DFT results

Compound	Space group	System	Theory	Remark	Result	measured
zinc molybdate	P2/c	-	r2SCAN	without LO-TO splitting	top zone-centre optical mode 878 1/cm	highest zone-centre phonon 878 cm⁻¹ (powder, FT-Raman)
AsS2	P21	-	r2SCAN+rVV10	-	bulk modulus 18 GPa	-
Sn$_4$SbTe$_3$	R-3m	spin-orbit: if heavy	the bands' velocities (r2SCAN, with PBEsol's spin-orbit correction)	-	ω$_p$ (r2SCAN + SOC correction, if any) 3.97 eV	-
ScGaO$_3$	P6$_3$cm	-	TASK	-	calculated min. direct gap minus E$_g$ (TASK mGGA) 0.07 eV	-
WC-type tantalum nitride(30-31)	-	-	r2SCAN	-	surface energy σ 3.22 J m-2	-
ordered Sb$_2$Se$_{0.75}$S$_{2.25}$	P-1	-	DD-r2SCANH with spin-orbit coupling	-	DD-r²SCANH direct–fundamental gap difference E$_g$,dir − E$_g$ 0.13 eV	-
SrAg$_2$Bi$_2$(1 0 2)	P4/nmm	-	r2SCAN	-	electron work function 3.74 eV	-
Sc8C3N	R-3m	(10-17) surface	r2SCAN	-	surface energy σ 1.70 J m-2	-
chalcopyrite MgSnAs$_2$	-	-	perturbation theory (r2SCAN)	-	optical dielectric constant (AMSET input) 9.7	-
SrCa2Zn4	Immm	-	r2SCAN	-	electrical resistivity due to phonon scattering at room temperature along the least resistive direction 21.88 μΩ cm	-
W$_3$CoB$_3$	Cmcm	-	isotropic Eliashberg theory in r2SCAN	-	isotropic Eliashberg T$_c$ (r2SCAN) 0.2 K	-
Hg2CdTe2S	I-4m2	-	r2SCAN+rVV10	-	mass per unit volume 7.05 g/cm^3; E$_{compound}$ − E$_{competing}$ phases 105 meV atom⁻¹; cohesive energy (E$_{coh}$) 2.08 eV per atom	-
grossite (calcium dialuminate)	-	-	Boltzmann equation in r2SCAN	-	proportion of κ$_L$ due to wave-like phonon tunnelling at 600 K (Boltzmann equation, r2SCAN) 20.22 %; lattice thermal conductivity anisotropy ratio κ$_{max}$/κ$_{min}$ at 600 K (BTE, r2SCAN) 1.53; worst-direction phonon thermal conductivity k$_{ph}$ at 600 K (Boltzmann transport, r2SCAN) 4.24 W/m·K; average phonon broadening relative to mode frequency at 600 K from the BTE with the r2SCAN functional 2.54 %; Tr(κ$_L$)/3 (r2SCAN, T = 600 K) 5.13 W/m·K	-
rubidium iron molybdate	P-3m1	-	r2SCAN+U	-	mass per unit volume 3.63 g/cm^3; E$_{compound}$ − E$_{competing}$ phases -9 meV atom⁻¹	-
Mg$_2$ScSbO$_6$	R3	temperature: 300	Boltzmann equation in PET-MAD, on a structure that the potential relaxed and DFT didn't	-	relative weight of the Wigner coherence term in κ$_{lat}$ at room temperature (BTE with an ML interatomic potential) 2.32 %; relative contribution of four-phonon processes to the scattering of heat-carrying modes at room temperature, from the Boltzmann transport equation with a machine-learned potential 3.0 %; cutoff MFP giving half of the total lattice thermal conductivity at room temperature by the BTE with a machine-learned force field 55.9 nm; lattice thermal conductivity along the a axis at room temperature from the Boltzmann transport equation with a machine learning interatomic potential 12.66 W/m·K; lattice contribution to the thermal conductivity along b at room temperature (Boltzmann transport, ML interatomic potential) 12.66 W/m·K; MLIP-based BTE lattice thermal conductivity along c at room temperature 11.85 W/m·K	-
Ba3In	P63/m	-	revTPSS	-	atomic volume 46.0 Å^3/atom	-